First-principles data

r2SCAN+rVV10 predicts that tetragonal MnSn₄Se₅ (I4, no. 79) has a gap slope with pressure of -130 meV/GPa, a calculated gap slope with log volume of 4.85 eV, a log moment slope with log volume of 0.08 and a hydrostatic bulk modulus of 37.4 GPa.
r2SCAN+rVV10 predicts that monoclinic Ca₄PBr₅ (C2/m, no. 12) has a gap slope with pressure of -74.1 meV/GPa, a calculated gap slope with log volume of 1.92 eV, a calculated least direct gap slope with log volume of 1.83 eV and a hydrostatic bulk modulus of 25.9 GPa.
r2SCAN+U predicts that pyrochlore Lu₂V₂O₇ (Fd3̄m, no. 227) has a gap slope with pressure of -1.5 meV/GPa, a calculated gap slope with log volume of 0.33 eV, a calculated least direct gap slope with log volume of -0.55 eV, a log moment slope with log volume of 0.46 and a hydrostatic bulk modulus of 219 GPa.
DFT-r2SCAN predicts that orthorhombic CaB₂S₄ (Cccm, no. 66) has a gap slope with pressure of -41.9 meV/GPa, a calculated gap slope with log volume of 2.14 eV, a calculated least direct gap slope with log volume of 2.12 eV and a hydrostatic bulk modulus of 51.1 GPa.
r2SCAN+rVV10 predicts that K3SnIrCl8 (Pmn21) has a gap slope with pressure of -5.7 meV/GPa, a calculated gap slope with log volume of 0.11 eV, a calculated least direct gap slope with log volume of 0.11 eV and a hydrostatic bulk modulus of 19.0 GPa.
r2SCAN+rVV10 predicts that monoclinic copper chromium selenophosphate (CuCrP₂Se₆) (C2, no. 5) has a gap slope with pressure of -51.6 meV/GPa, a calculated gap slope with log volume of 1.39 eV, a calculated least direct gap slope with log volume of 0.18 eV, a log moment slope with log volume of 0.22 and a hydrostatic bulk modulus of 27.0 GPa.
r2SCAN+rVV10 predicts that Cs4CdBi2 (R-3m) has a gap slope with pressure of 140 meV/GPa, a calculated gap slope with log volume of -1.45 eV, a calculated least direct gap slope with log volume of -2.10 eV and a hydrostatic bulk modulus of 10.4 GPa.
DFT-r2SCAN gives CsIF2 (P63/mmc) a gap slope with pressure of 21.8 meV/GPa, a calculated gap slope with log volume of -0.28 eV, a calculated least direct gap slope with log volume of -0.28 eV and a hydrostatic bulk modulus of 12.8 GPa.
r2SCAN+U predicts that Cu2MnF8 (I-42m) has a gap slope with pressure of -17.6 meV/GPa, a calculated gap slope with log volume of 2.13 eV, a calculated least direct gap slope with log volume of 2.14 eV, a log moment slope with log volume of 0.46 and a hydrostatic bulk modulus of 121 GPa.
r2SCAN+rVV10 predicts that K2PdAs2 (Cmcm) has a gap slope with pressure of -87.4 meV/GPa, a calculated gap slope with log volume of 2.20 eV, a calculated least direct gap slope with log volume of 1.61 eV and a hydrostatic bulk modulus of 25.2 GPa.
DFT-r2SCAN predicts that orthorhombic scandium(III) sulfide (Sc₂S₃) (Fddd, no. 70) has a gap slope with pressure of -54.6 meV/GPa, a calculated gap slope with log volume of 3.36 eV, a calculated least direct gap slope with log volume of 3.57 eV and a hydrostatic bulk modulus of 61.4 GPa.
DFT-r2SCAN predicts that tetragonal Cu₂CdO₄ (I4₁/a, no. 88) has a gap slope with pressure of 3.8 meV/GPa, a calculated gap slope with log volume of -0.55 eV, a calculated least direct gap slope with log volume of -0.57 eV and a hydrostatic bulk modulus of 144 GPa.
r2SCAN+rVV10 gives CaMg2Cl6·12H2O (R-3) a gap slope with pressure of 193 meV/GPa, a calculated gap slope with log volume of -2.82 eV, a calculated least direct gap slope with log volume of -2.91 eV and a hydrostatic bulk modulus of 14.6 GPa.
DFT-r2SCAN gives cubic Zn₂Ti₃O₈ (P4₃32, no. 212) a gap slope with pressure of 6.5 meV/GPa, a calculated gap slope with log volume of -0.91 eV, a calculated least direct gap slope with log volume of -0.86 eV and a hydrostatic bulk modulus of 140 GPa.
r2SCAN+rVV10 predicts that triclinic C₁₃H₈BrClFNO (P1̄, no. 2) has a gap slope with pressure of -120 meV/GPa, a calculated gap slope with log volume of 1.31 eV, a calculated least direct gap slope with log volume of 1.24 eV and a hydrostatic bulk modulus of 11.0 GPa.
DFT-r2SCAN gives monoclinic Ag₃PdF₆ (P2₁/c, no. 14) a gap slope with pressure of -45.4 meV/GPa, a calculated gap slope with log volume of 2.70 eV, a calculated least direct gap slope with log volume of 2.19 eV, a log moment slope with log volume of -0.06 and a hydrostatic bulk modulus of 59.5 GPa.
DFT-r2SCAN predicts that CsC4O3N2H4I (P-1) has a gap slope with pressure of 46.0 meV/GPa, a calculated gap slope with log volume of -0.51 eV, a calculated least direct gap slope with log volume of -0.32 eV and a hydrostatic bulk modulus of 11.0 GPa.
r2SCAN+rVV10 gives triclinic zirconium dichloride (ZrCl₂) (P1̄, no. 2) a gap slope with pressure of -44.0 meV/GPa, a calculated gap slope with log volume of 1.43 eV, a calculated least direct gap slope with log volume of 1.46 eV, a log moment slope with log volume of 1.36 and a hydrostatic bulk modulus of 32.6 GPa.
r2SCAN+rVV10 predicts that monoclinic Tl₄GeS₄ (Cc, no. 9) has a gap slope with pressure of -100 meV/GPa, a calculated gap slope with log volume of 2.31 eV, a calculated least direct gap slope with log volume of 2.63 eV and a hydrostatic bulk modulus of 23.1 GPa.
r2SCAN+U gives CrSb(SeO3)4 (P21/c) a gap slope with pressure of 50.9 meV/GPa, a calculated gap slope with log volume of -2.37 eV, a calculated least direct gap slope with log volume of -2.26 eV, a log moment slope with log volume of 0.03 and a hydrostatic bulk modulus of 46.5 GPa.
r2SCAN+rVV10 gives CoN2F2 (P-3m1) a gap slope with pressure of 2.0 meV/GPa, a calculated gap slope with log volume of -0.04 eV, a calculated least direct gap slope with log volume of 0.03 eV, a log moment slope with log volume of 0.00 and a hydrostatic bulk modulus of 20.9 GPa.
DFT-r2SCAN predicts that monoclinic Ca₂CuTeO₆ (P2₁/c, no. 14) has a gap slope with pressure of -11.0 meV/GPa, a calculated gap slope with log volume of 1.51 eV, a calculated least direct gap slope with log volume of 1.51 eV, a log moment slope with log volume of -0.05 and a hydrostatic bulk modulus of 137 GPa.
DFT-r2SCAN gives monoclinic AgMg(SeO₃)₂ (C2/m, no. 12) a gap slope with pressure of 9.5 meV/GPa, a calculated gap slope with log volume of -0.39 eV, a calculated least direct gap slope with log volume of -0.37 eV, a log moment slope with log volume of -0.10 and a hydrostatic bulk modulus of 41.0 GPa.
DFT-r2SCAN gives BaCuTeO6 (P312) a gap slope with pressure of -4.4 meV/GPa, a calculated gap slope with log volume of 0.40 eV, a calculated least direct gap slope with log volume of -0.03 eV, a log moment slope with log volume of 0.40 and a hydrostatic bulk modulus of 90.8 GPa.
DFT-r2SCAN predicts that K2NiF4-type calcium orthogermanate has a gap slope with pressure of 68.3 meV/GPa, a calculated gap slope with log volume of -10.5 eV, a calculated least direct gap slope with log volume of -10.5 eV and a hydrostatic bulk modulus of 155 GPa.
r2SCAN+rVV10 gives rhombohedral CrGeSe₃ (R3̄, no. 148) a gap slope with pressure of -45.1 meV/GPa, a calculated gap slope with log volume of 1.35 eV, a calculated least direct gap slope with log volume of 0.84 eV, a log moment slope with log volume of 0.19 and a hydrostatic bulk modulus of 29.9 GPa.
DFT-r2SCAN predicts that Ruddlesden–Popper SrDy₂Al₂O₇ (remark: 4f levels left out) has a gap slope with pressure of -1.0 meV/GPa, a calculated gap slope with log volume of 0.20 eV, a calculated least direct gap slope with log volume of 1.13 eV and a hydrostatic bulk modulus of 193 GPa. In experiments on it, the bulk modulus is 188 GPa (polycrystal, sound velocity).
DFT-r2SCAN predicts that orthorhombic CsHgAlF₆ (Imma, no. 74) has a gap slope with pressure of 28.7 meV/GPa, a calculated gap slope with log volume of -1.21 eV, a calculated least direct gap slope with log volume of -1.21 eV and a hydrostatic bulk modulus of 42.2 GPa.
r2SCAN+U gives Sr2GdMoO6 (P21/c) a gap slope with pressure of -7.8 meV/GPa, a calculated gap slope with log volume of 1.10 eV, a calculated least direct gap slope with log volume of 0.81 eV, a log moment slope with log volume of 0.09 and a hydrostatic bulk modulus of 142 GPa.
r2SCAN+rVV10 predicts that monoclinic Mg(ClO₃)₂·2H₂O (P2₁/c, no. 14) has a gap slope with pressure of -78.7 meV/GPa, a calculated gap slope with log volume of 1.89 eV, a calculated least direct gap slope with log volume of 1.70 eV and a hydrostatic bulk modulus of 24.1 GPa.
DFT-r2SCAN gives monoclinic sodium bromite (NaBrO₂) (P2₁/c, no. 14) a gap slope with pressure of -62.5 meV/GPa, a calculated gap slope with log volume of 1.23 eV, a calculated least direct gap slope with log volume of 0.45 eV and a hydrostatic bulk modulus of 19.6 GPa.
r2SCAN+rVV10 predicts that C5H9N9O2S (P-1) has a gap slope with pressure of -102 meV/GPa, a calculated gap slope with log volume of 1.57 eV, a calculated least direct gap slope with log volume of 1.03 eV and a hydrostatic bulk modulus of 15.4 GPa.